First-principles data

[r²SCAN] AcRh (Pnma, orthorhombic): volume per atom = 26.0 A^3/atom
[r²SCAN] MgZn2-type ZrTc₂: volume per atom = 17.0 A^3/atom [experiment: volume 17.01 Å³/atom (diffraction)]
[r²SCAN] Ag3SiO4 (C2/c): volume per atom = 13.4 A^3/atom
[r2SCAN+rVV10] LaCu₂AlS₄ (P3₁21, trigonal): density = 4.41 g/cm3, energy above the lowest-energy combination of other phases = 33 meV per atom, crystal binding energy relative to isolated atoms = 4.88 eV/atom
[r²SCAN] Ni₆Pb₃As₅ (P3̄m1, trigonal): elastic shear modulus = 20 GPa, Young's modulus (Y) = 56 GPa
[r2SCAN+rVV10] SiB₆CP₆ (R3m, rhombohedral): density = 3.00 g/cm3, energy above the lowest-energy combination of other phases = 39 meV per atom, crystal binding energy relative to isolated atoms = 5.55 eV/atom
[HSE] C₈P₄N₁₂S₈ (P1̄, triclinic): calculated smallest valence-to-conduction band separation at the same k-point = 4.45 eV
[r²SCAN] Pd₅Cu₄Be₉ (P4/mmm, tetragonal): compression modulus = 169 GPa